Simulation summary

AuCoIn2Li4 in R3m
functional: RPBE
net moment: 0.07 μB per atom

CdPbSSe in R3m
functional: DFT-PBE
hole mass (harmonic mean over directions): 0.499 m_e

Cu2MnNi2 in I4/mmm
functional: DFT-PBEsol
volume: 11.1 Å³ per atom

AlGa3InN5 in P1, P1 chemical order, 80% hetero-pairs
functional: PET-OMAD-S (machine-learned potential)
volume: 11.9 Å³ per atom

ceria (CeO2), ε_biax = +1% in the (001) plane
functional: DFT-PBEsol
remark: without LO-TO splitting
top optical phonon: 441 cm⁻¹
experimental value: unstrained CeO2 (cubic fluorite, Fm-3m): highest zone-centre phonon 464 cm⁻¹ (ceramic, 300 K, Raman scattering)

GePb3 in P-4m2, at a pressure of 1 GPa
functional: DFT-PBE
remark: doubtful
lattice constant c: 6.777 Å

cubic CdS in F-43m, uniaxial [001] strain of -1%
functional: PET-OMat-S (machine-learned potential)
volume: 26.1 Å³ per atom
experimental value: unstrained CdS (F-43m): volume 24.81 Å³/atom (diffraction)

PtSe4Sn in P2/m, fixed TiPtSe4 cell
functional: DFT (r2SCAN)
calculated smallest direct gap: 0.663 eV

CsCl-type CoSi in Pm-3m
functional: PW91
density of states within about 0.2 eV of the Fermi level: 0.824 states/eV per atom
spin polarisation near the Fermi level: -57.27 %
largest spin moment on one atom: 0.608 μB

alpha-quartz GeO2 in P3_221, ε_biax = +1.5% in the (11-20) plane
functional: DFT-PBE
lattice constant a: 5.132 Å
lattice constant c: 5.853 Å
density: 3.957 g/cm³
mean distance to the nearest neighbour: 1.768 Å
shortest distance from Ge to its first shell of neighbours: 1.767 Å
longest distance from Ge to its first shell of neighbours: 1.773 Å
experimental value: unstrained GeO2 (α-quartz type, P3121): a = 4.987, c = 5.652 Å (299 K), density 4.228 g/cm³ (298 K)

alpha-cristobalite SiO2 in P41212, +2% uniaxial strain along [110]
functional: DFT-PBE
lattice constant a: 5.141 Å
lattice constant c: 7.134 Å
density: 2.117 g/cm³
mean distance to the nearest neighbour: 1.625 Å
shortest distance from O to its first shell of neighbours: 1.625 Å
longest distance from O to its first shell of neighbours: 1.625 Å
experimental value: unstrained SiO2 (low cristobalite, P41212): density 2.3 g/cm³ (296 K); unstrained SiO2 (α-cristobalite, P41212): a = 4.96, c = 6.94 Å

YScNb2O8 in P2, -0.75% biaxial strain in the (001) plane
functional: DFT-PBEsol
volume: 11.4 Å³ per atom